Calculated properties

compound; space group; case; method; result; experimental value
Ti6CN2 (210); P42/mnm; -; r²SCAN; γ_surf 2.49 J m⁻²; -
Ti2CsOSe2; P4/mmm; -; r²SCAN; "crystal density 4.97 g cm⁻³; decomposition energy (negative if stable) -40 meV per atom; E_coh 4.95 eV per atom; N(EF) 0.23 per eV per atom"; -
ordered BeCdGe2As0.125P3.875; P1; -; r²SCANh; average volume per atom 19.9 Å^3/atom; -
YNi5Si3; Pnma; -; RPBE; DFT (RPBE) adsorption energy for N* -1.07 eV; -
In2Ca3O6; Pmc21; -; r²SCAN (on a learned potential's structures, which DFT didn't relax again where its forces were small, with any size correction from that potential's own relaxations); Em (Cu_i, lowest-barrier path) 1.534 eV; -
Sc6O; P-31m; (0001) surface; PBEsol; work function φ 3.79 eV; -
AlCu2BS4; I-4; -; r²SCAN; formation energy -0.70 eV per atom; -
In2SbTe3 (103); Immm; -; RPBE; work function φ 4.30 eV; -
Mn3MoS6; P-1; -; r²SCAN; magnetic moment per atom 0.00 μB per atom; -
Zn5TeSe4; I-4m2; (100) surface; r²SCAN+rVV10; γ_surf 0.51 J m⁻²; -
Zn2SnO4 (zinc orthostannate); P4122; -; the study of doping limits (r²SCAN+rVV10, against HSE06's band edges); "p-type doping limit above the VBM 1.53 eV; n-type Fermi-level limit below EC -0.639 eV"; -
La12Ni23Rh36Cu; P-6m2; -; r²SCAN; "crystal density 9.78 g cm⁻³; decomposition energy (negative if stable) 6 meV per atom; E_coh 5.28 eV per atom; N(EF) 0.91 per eV per atom"; -
HfGe2O6; C2/c; nitrogen at an interstitial site (N_i); r²SCAN, against HSE06's band edges; "donor level below the CBM 3.40 eV; EA − EV 3.03 eV; ionisation energy of the defect's deepest level with respect to the closer band edge 2.94 eV"; -
Mg3TeO6 (magnesium orthotellurate); R-3; -; r²SCAN; "shear modulus 77 GPa; E 194 GPa"; -
PtBi24Sb7Se48; Cm; -; HSE06; calculated energy gap 0.95 eV; -
MgHfN2; I41/amd; Mn on Hf's site; r²SCAN, against HSE06's band edges; "EA − EV 1.40 eV; ionisation energy of the defect's deepest level with respect to the closer band edge 0.38 eV"; -
BeZn3S4; I-42m; -; HSE06 with spin-orbit coupling where it matters, at 300 K; density of states effective mass of holes calculated with the HSE06 hybrid functional 1.09 m₀; -
InScS3; I41/amd; -; HSE06; calculated energy gap 2.42 eV; -
Ga2Cu4Ca; P42/mnm; -; r²SCAN; magnetic moment per atom 0.00 μB per atom; -
CdAsP; Pna21; -; an optimally tuned hybrid (PBE-based, with a spin-orbit correction); calculated difference between the minimum direct gap and the fundamental gap with the optimally tuned hybrid functional 0.12 eV; -
C15 Fe2Zr; -; -; r²SCAN; "shear modulus 85 GPa; E 211 GPa"; shear modulus = 73.9 GPa (polycrystal, sound velocities), Young's modulus = 186 GPa (polycrystal, sound velocities)
Tl2SnTe3; Pnma; -; HSE06; "calculated lowest direct bandgap 1.12 eV; calculated band gap with SOC 0.66 eV"; -
Sn7Fe5; I4mm; -; r²SCAN; "maximum local magnetic moment 2.64 μ_B; volume magnetization μ0M 0.00 T; abs(P(EF)) 0.00 %; ferromagnetic stabilization energy relative to the lowest competing magnetic order -10 meV per magnetic atom"; -
RhSi (rhodium silicide); Pnma; (011) face; r²SCAN; work function φ 4.74 eV; -